First-principles data

When trigonal Mg2HgCdSe4 (space group No. 143) is calculated with GGA-PBEsol, the cell volume per atom is 27.4 Å^3/atom.
When orthorhombic RuWO4 (space group No. 65) is calculated with r²SCAN, the unit-cell edge length a is 6.765 Å, the b lattice parameter is 6.859 Å, the unit-cell edge length c is 2.826 Å, the volumetric mass density is 8.839 g cm⁻³ and the average nearest-neighbor distance is 1.962 Å.
We ran GGA-PBEsol on monoclinic Co2Cu4Al (space group No. 12) ((001) plane strained biaxially by -1%) and found that its density of states N(E) averaged over approximately EF ± 0.2 eV is 0.800 states/eV per atom, its DOS spin polarization near EF is -33.26 %, its maximum local spin moment is 0.799 μ_B, its energy difference ΔE with respect to the unstrained lattice is 2.094 meV atom⁻¹ and its mean in-plane normal stress in the tension-positive convention is -2.829 GPa.
When cubic Zn2Pd6B (space group No. 225) (at the lattice parameters of Mg2Pd6B) is calculated with GGA-PBEsol, the bulk modulus is 149 GPa.
We ran DFT-LDA on rhombohedral tantalum disulfide (space group No. 166) (-1% axial strain in the [11-20] direction) and found that its cell volume per atom is 18.4 Å^3/atom. In the lab, unstrained TaS2 (Fmm2) shows a volume of 35.06 Å³/atom (diffraction).
We ran GGA-PBEsol on AlB2-type tungsten diboride (space group No. 191) and found that its cell volume per atom is 8.7 Å^3/atom. Experimentally, it has a volume of 8.03 Å³/atom (diffraction).
When hexagonal Y3CoAlS7 (space group No. 173) is calculated with HSE (remark: doubtful: the run may have ended in a false, metastable or unconverged electronic or spin state), the maximum local spin moment is 1.152 μ_B.
We ran r²SCAN on tetragonal Fe4Co5 (space group No. 139) and found that its magnetic moment is 2.31 μB/atom.
We ran r²SCAN+D3(BJ) on monoclinic C8H10 (space group No. 14) (under 3 GPa pressure) and found that its cell volume per atom is 7.1 Å^3/atom. Experiment gives C8H10 (P21/c) at ambient pressure a volume of 9.18 Å³/atom (160 K, diffraction).
When orthorhombic B3P2As (space group No. 25) (under 8 GPa pressure) is calculated with GGA-PBEsol, the calculated minimum direct band gap is 1.073 eV.
We ran DD-RSH-CAM on triclinic C4Br4S3 (space group No. 2) (at the lattice parameters of C4Cl4S3) and found that its calculated Eg is 2.43 eV.
We ran r²SCAN on Hf3Zr3PtSb2 (space group P-62m) (-0.5% biaxial strain in the (11-20) plane) and found that its strain along the (11-20) plane normal is 0.399 %.
We ran LAK on rhombohedral CsIn4I5 (space group No. 166) and found that its calculated Eg is 1.86 eV.
When monoclinic MgSbTe2Br (space group No. 12) (at the lattice parameters of MgSbTe2I) is calculated with r²SCAN, the Debye characteristic temperature from elastic data is 153.0 K.
When trigonal PbZn2S3 (space group No. 156) is calculated with HSE, the calculated minimum direct band gap is 2.074 eV and the directional harmonic mean hole mass ⟨1/mh*⟩⁻¹ is 0.594 m_0.
When hexagonal Nb3VS8 (space group No. 187) is calculated with rVV10 (remark: without LO-TO splitting), the highest Γ-point phonon frequency is 388 cm^-1.